Simulation summary

Q: What does HSE give for Mg6MnAs2 [P3]?
A: The DOS within ~0.4 eV of EF is 0.335 states/eV per atom, the spin polarization around the Fermi energy is -21.10 % and the highest spin magnetic moment among all atomic sites is 4.426 μB.

Q: What does r2SCAN+rVV10 give for tetragonal Al5CoNi4 [P4/mmm]?
A: The formation energy is -0.64 eV per atom.

Task: estimate the rSCAN result for ZnPd2Ag [Fm-3m] (on the lattice of MgPd2Ag).
Answer: DOS within ~0.2 eV of EF 0.209 states/eV per atom and mean magnitude of the group velocity on the Fermi surface 8.945 10⁵ m/s

Q: What does GGA-PBEsol give for Sc2IrCoGa4 [Amm2] (-1% biaxial strain in the (001) plane)?
A: The mean atomic volume is 15.6 Å³/atom.

Q: What does GGA-PBEsol give for cubic H6LiNa2Ni [Fm-3m]?
A: The bulk modulus B0 is 40 GPa.

Q: What does PET-MAD-S 1.6+D3(BJ) (machine-learned potential) give for 9R-zinc sulphide?
A: The G_Hill is 33.41 GPa, the Young's modulus (Voigt–Reuss–Hill average) is 87.70 GPa, the elastic stiffness c11 is 126.2 GPa, the elastic stiffness c12 is 58.56 GPa, the elastic stiffness c13 is 47.06 GPa and the elastic stiffness c33 is 144.6 GPa.
Measurements on ZnS (F-43m) find a Young's modulus of 74 GPa (polycrystal, standard CVD). Measurements on ZnS (phase not stated) find a shear modulus of 31 GPa (polycrystal, 298 K).

Task: estimate the r²SCAN result for orthorhombic B2CaSe4 [Cccm].
Answer: bulk modulus B0 45 GPa

Task: estimate the GFN1-xTB (tight binding) result for 6H-silicon carbide.
Answer: mean atomic volume 11.3 Å³/atom
As measured, it has a volume of 10.36 Å³/atom (6-layer polytype, diffraction).

Q: What does r²SCAN give for Fe6InSb [P4/mmm] (+2.4% biaxial strain in the (001) plane)?
A: The mean atomic volume is 14.3 Å³/atom.

Q: What does MS1 give for monoclinic F3OPt [C2/m] (keeping the NiOF3 lattice)?
A: The DOS within ~0.2 eV of EF is 1.194 states/eV per atom.

Q: What does r²SCAN give for InAl2Sb3 [Imm2] (remark: without LO-TO splitting)?
A: The highest phonon wavenumber at q = 0 (without LO–TO splitting) is 311 cm-1.

Task: estimate the HSE result for cubic CoFe3N4 [P-43m].
Answer: calculated VBM–CBM gap 0.00 eV